Simulation summary

orthorhombic Co₂RuNi₂Si₁₀ (Imm2, no. 44) by optB88-vdW (remark: doubtful: it includes the strain energy of another functional's geometry) => E_form -0.31 eV atom⁻¹
monoclinic IrCo₂Ni (P2₁/m, no. 11) by PET-OMat-S (machine-learned potential) => E_form 0.03 eV atom⁻¹
trigonal ordered In₀.₅Ga₀.₅P₀.₅As₀.₅ (P3m1, no. 156) by DFT (PBEsol) (remark: doubtful: it includes the strain energy of another functional's geometry) => E_form -0.24 eV atom⁻¹
gamma-germanium nitride by PET-OMat-S+D3(BJ) (machine-learned potential) => E_form -0.15 eV atom⁻¹ [expt.: Ge3N4 (phase not stated): formation enthalpy = -65.3 kJ/mol (298 K)]
monoclinic dicopper tin trisulfide by DFT (PBEsol) => E_form -0.37 eV atom⁻¹ [expt.: formation enthalpy = -264 kJ/mol (from its formation enthalpy from sulphides)]
rhombohedral CdInAlO₄ (R3m, no. 160) by DFT (PBEsol) => E_form -1.96 eV atom⁻¹
cubic Sr₂SnTiO₆ (Fm3̄m, no. 225) by SevenNet-0+D3(BJ) (machine-learned potential) => E_form -2.82 eV atom⁻¹
orthorhombic PdNiGe₂ (Pmn2₁, no. 31) by DFT (PBEsol) (remark: doubtful: it includes the strain energy of another functional's geometry) => E_form -0.40 eV atom⁻¹